Simulation summary

## Eu2ZnGe3 [P63/mmc]
DFT-r2SCAN results
modulus of rigidity: 36.3 GPa
Young's modulus: 89 GPa

## orthorhombic Sr3As4 [Fdd2]
diffusion Monte Carlo on cohesion (with LDA's fixed nodes) results
atomisation energy per atom calculated with diffusion QMC: 3.45 eV atom⁻¹

## Sc2TiO5 [Cmc21]
DFT-r2SCAN results
magnetization M: 0.00 μB/atom

## trigonal GdZnAlGe2 [P3m1]
DFT-PBEsol results
formation energy from the elements: -0.47 eV atom⁻¹

## orthorhombic TaFeAs [Pnma], (110)-oriented surface
DFT-r2SCAN results
specific surface energy: 1.51 J/m^2

## tetragonal Ba3Ru2O7 [I4/mmm]
DFT-r2SCAN results
minimum directional plasma frequency: 0.18 eV
plasma frequency maximized over polarization directions: 3.34 eV
unscreened plasma frequency along a: 3.34 eV
ω_p,b: 3.34 eV
c-axis plasma frequency: 0.18 eV
Fermi velocity (RMS average): 5.00 10⁵ m/s

## rhombohedral bismuth telluride [R-3m], NM calculation
r²SCAN+rVV10 results
computed smallest direct gap: 0.70 eV
lab value: Bi2Te3 (R-3m): smallest direct gap = 0.18 eV

## tetragonal Ni5B3 [I4/mcm]
DFT-r2SCAN results
compression modulus: 271 GPa

## trigonal V6C5
r²SCAN+DMFT at 600 K with a fixed double counting, paramagnetic results
band gap of the paramagnetic state from DMFT: 0.0 eV
effective mass enhancement from dynamical mean-field theory: 1.18
electronic specific heat coefficient γ per formula unit from dynamical mean-field theory: 13.8 mJ/(mol K²)
largest unscreened (instantaneous) local moment along one axis within DMFT: 1.72 Bohr magnetons
maximum persistent local moment μ_loc (one Cartesian component, paramagnetic DMFT): 0.10 Bohr magnetons
lab value: V6C5 (phase not stated): band gap = 0 eV (metallic, no gap)

## tetragonal Fe5Ni7 [P4/mmm]
DFT-r2SCAN results
formation energy from the elements: -0.11 eV atom⁻¹

## Ti4Ni4Si7 [I4/mmm]
DFT-r2SCAN results
volume per atom: 12.8 Å³ per atom

## Hf3Ir2In3 [P-62m]
DFT-r2SCAN results
compression modulus: 144 GPa

## hexagonal Zr2Fe3Ga [P63/mmc]
r²SCAN+DMFT at 600 K with a fixed double counting results
proportion of states on the magnetic ions at the poorer edge of the DMFT band gap, defined as 0 if the gap is absent or set by a broad band: 0.00 %

## BaSrO2 [Fd-3m], (100) surface
DFT-r2SCAN results
specific surface energy: 0.47 J/m^2

## SiTe [R-3m]
r²SCAN+rVV10 results
volume per atom: 25.9 Å³ per atom

## beta-gallium oxide [C2/m]
DFT-HSE06 results
volume per atom: 10.5 Å³ per atom
lab value: volume = 10.44 Å³/atom (273 K, diffraction)

## orthorhombic CsRbSe3 [Cmc21]
AFQMC on cohesion (with the RPA's size correction) results
auxiliary-field QMC cohesive energy E_coh: 2.861 eV atom⁻¹
ratio of the correlation contribution to the total cohesive energy: 48 %

## sulvanite Cu3VS4
DFT-r2SCAN results
high-frequency dielectric constant ε_∞ (r2SCAN): 6.84

## BaAgSeF [P4/nmm]
DFT-r2SCAN results
compression modulus: 53 GPa

## monoclinic NiIr2Se4 [C2/m]
DFT-r2SCAN results
compression modulus: 85 GPa

## orthorhombic AlSiP3 [Pnma]
DFT-r2SCAN results
first-step gravimetric O2 capacity: 16.2 %

## monoclinic PS2 [P21]
a photovoltaic cell's simulation (drift-diffusion, with HSE06's gap and AMSET on r²SCAN's bands) results
solar cell efficiency: 8.5 %
FF under sunlight: 79 %
short-circuit photocurrent normalised to incident solar power: 70 mA/W
Voc (solar illumination): 1.53 V

## cubic Y4Si3 [I-43d]
DFT-r2SCAN results
compression modulus: 73 GPa

## orthorhombic LiNiSbO4 [Imma]
r²SCAN+rVV10 results
formation energy from the elements: -1.70 eV atom⁻¹